DFT results

r2SCAN+U+rVV10 predicts that rhombohedral CrCl3 (space group R-3) has a formation energy of -1.43 eV/atom. As measured, CrCl3 (hexagonal) has a formation enthalpy of -563.2 kJ/mol, or -1.459 eV/atom (298 K). r2SCAN predicts that TaON (space group Pnma) has a formation energy of -1.92 eV/atom. r2SCAN gives BaV(BO3)2 (space group R-3) (remark: the magnetic order is undecided) a magnetic moment of 0.10 Bohr magnetons per atom. PBE predicts that CrF3·H2O (space group Cmcm) has a largest atomic magnetic moment of 2.33 μ_B, a magnetization of 0.45 T and an energy of the lowest non-ferromagnetic order relative to the ferromagnetic state of 0.0 meV per magnetic atom. r2SCAN+rVV10 predicts that TaI2Cl2 (space group Immm) has a ρ of 5.57 g/cm3, a signed distance to the hull of all other phases (positive above) of -21 meV per atom and an atomization energy per atom of 3.89 eV/atom. r2SCAN predicts that Li2FeCl4 (space group Imma) has an average volume per atom of 19.9 A^3/atom. r2SCAN predicts that RaF2 (space group P4/nmm) has a formation energy of -4.03 eV/atom. r2SCAN gives Ba3Ag2AuBi3 (space group P6_3/mmc) a ρ of 8.03 g/cm3, a signed distance to the hull of all other phases (positive above) of 1 meV per atom, an atomization energy per atom of 3.30 eV/atom and a density of states at the Fermi level of 0.03 per eV per atom. HSE06 gives ZrVF6 (space group Fm-3m) a calculated Eg (direct) of 3.27 eV. PBE gives LiBF4 (space group I41/amd) an average volume per atom of 10.8 A^3/atom. Experiment gives LiBF4 (P3121) a volume of 12.67 Å³/atom (200 K, diffraction). a study of an altermagnet's splitting in HSE06 (with r2SCAN's k-mesh correction) predicts that CuNi(TeO3)2 (space group P21/c) (remark: from a coarse k-mesh) has a HSE06 mean altermagnetic band splitting of 0.060 eV. PBE gives La2O2Se (space group P-3m1) a formation energy of -3.09 eV/atom.